| Compound | Symmetry | System | Theory | Result | experiment |
|---|---|---|---|---|---|
| monoclinic Cr5Se8 | C2/m | - | r2SCAN+rVV10 | elongation of the equilibrium morphology 1.28; particle flatness (Wulff model) 3.05; dominant facet family's share of the equilibrium crystal shape (ECS) area 59 %; mean surface energy of the equilibrium morphology 0.44 J m-2; E_f of a 5 nm nanoparticle -0.689 eV atom⁻¹; sphericity (Wulff construction) 0.71 | - |
| cubic PbLa3I3 | I4132 | - | r2SCAN meta-GGA | ρ_calc 5.99 g/cm³; decomposition energy (negative if stable) -13 meV/atom; E_coh 4.00 eV atom⁻¹; DOS(EF) 0.47 per eV per atom | - |
| La2SbI2 | R-3m | - | rev-vdW-DF2 | formation energy -1.43 eV atom⁻¹ | - |
| orthorhombic LiPt2Ge | Cmcm | - | r2SCAN meta-GGA | formation energy -0.53 eV atom⁻¹ | - |
| CaZn2P2 | P-3m1 | (0001) surface | r2SCAN meta-GGA | specific surface energy 0.57 J m-2 | - |
| MgAu2 | I4/mmm | (112) surface | r2SCAN meta-GGA | WF 4.20 eV | - |
| cubic beryllium telluride (BeTe) | F-43m | - | r2SCAN+rVV10 | ρ_calc 5.03 g/cm³; decomposition energy (negative if stable) -460 meV/atom; E_coh 3.64 eV atom⁻¹ | density 5.09 g/cm³ (zincblende, calculated (X-ray) density), cohesive energy 661 kJ/mol (heats of formation) |
| TiMn2 Laves phase | - | (21-30)-oriented surface | r2SCAN meta-GGA | specific surface energy 2.25 J m-2 | - |
| hexagonal DyNiZn | P-62m | - | r2SCAN meta-GGA | mean atomic volume 17.4 Å³ per atom | - |
| orthorhombic Ba3TaAs3O | Pnma | - | r2SCAN+rVV10 | G 17 GPa; Young's modulus (Y) 45 GPa | - |
| La2CCl | R-3m | (10-17) surface | r2SCAN meta-GGA | specific surface energy 0.69 J m-2 | - |
| Sc6TcPd5 | Cmmm | - | DFT (PBEsol) | G 41 GPa; Young's modulus (Y) 110 GPa | - |
| orthorhombic Hf3GaC | Cmcm | (010)-oriented surface | r2SCAN meta-GGA | hydrogen adsorption energy calculated with the r²SCAN functional -1.29 eV | - |
| tetragonal ErPt2Si2 | I4/mmm | (102)-oriented surface | r2SCAN meta-GGA | WF 4.12 eV | - |
| tetragonal ThSnTe | P4/nmm | (001)-oriented surface | r2SCAN+rVV10 | WF 4.26 eV | - |
| orthorhombic aluminum antimonate (AlSbO4) | Cmmm | - | HSE06 hybrid DFT | magnetic moment per atom 0.00 μ_B/atom | - |
| monoclinic bismuth tetratitanate (Bi2Ti4O11) | C2/m | - | r2SCAN meta-GGA | ρ_calc 6.29 g/cm³; decomposition energy (negative if stable) -2 meV/atom; E_coh 5.96 eV atom⁻¹ | Bi2Ti4O11 (C2/c): density 6.1 g/cm³ (single crystal, pycnometric) |
| monoclinic zinc metavanadate (ZnV2O6) | C2/m | (20-1)-oriented surface | r2SCAN meta-GGA | specific surface energy 0.75 J m-2 | - |
| CdP4 | P21/c | - | r2SCAN+rVV10 | formation energy -0.14 eV atom⁻¹ | - |
| monoclinic yttrium niobate | - | Cl atom occupying an O lattice site (Cl(O)) | the study of a defect in HSE06 (with r2SCAN's lattice and size correction) | HSE06 donor charge transition level below the conduction band minimum 1.38 eV; defect acceptor charge transition level (CTL) relative to EV from the HSE06 hybrid functional 4.11 eV; ionisation energy of the defect's deepest level with respect to the nearer band edge (HSE06) 1.38 eV | - |
| rhombohedral Li2Mg2Cu | R-3m | (01-12)-oriented surface | r2SCAN meta-GGA | WF 2.98 eV | - |
| orthorhombic BaCuScS3 | Cmcm | - | an optimally tuned hybrid with spin-orbit coupling | calculated band gap 2.16 eV | band gap 2.06 eV (powder, diffuse reflection spectroscopy) |
| monoclinic Ba2SrTeO6 | C2/m | - | HSE06 hybrid DFT | formation energy -2.37 eV atom⁻¹ | - |
| BaZnAsF | P4/nmm | - | r2SCAN+rVV10 | mean atomic volume 21.0 Å³ per atom | - |
| cubic Zr7Se | Fm-3m | - | r2SCAN meta-GGA | mean atomic volume 21.9 Å³ per atom | - |
| orthorhombic Th3Pt4Zn4 | Immm | - | r2SCAN+rVV10 | ρ_calc 13.35 g/cm³; decomposition energy (negative if stable) -15 meV/atom; E_coh 5.52 eV atom⁻¹; DOS(EF) 0.53 per eV per atom | - |
| tetragonal Cu2BeSiTe4 | I-42m | - | HSE06 with spin-orbit coupling | difference between the direct and fundamental band gaps (HSE06+SOC) 0.23 eV; SOC-induced band gap narrowing (HSE06) 0.22 eV | - |
| NiOsSb4 | P2/m | - | r2SCAN+rVV10 | mean atomic volume 21.4 Å³ per atom | - |
| trigonal Mg2Mn2Nb2O9 | P-3c1 | - | HSE06 hybrid DFT | calculated smallest valence-to-conduction band separation at the same k-point 4.10 eV; ρ_calc 4.83 g/cm³; decomposition energy (negative if stable) -3 meV/atom | - |
| orthorhombic LaAgAs2 | Pbcm | neutral Ag vacancy (V(Ag)) | r2SCAN meta-GGA | total magnetic moment change ΔM upon vacancy formation 0.00 μ_B | - |
| monoclinic Pd48SiP15 | Cm | - | r2SCAN meta-GGA | formation energy -0.52 eV atom⁻¹ | - |
| monoclinic CuAs2O6 | C2/m | - | r2SCAN+U | formation energy -1.27 eV atom⁻¹ | - |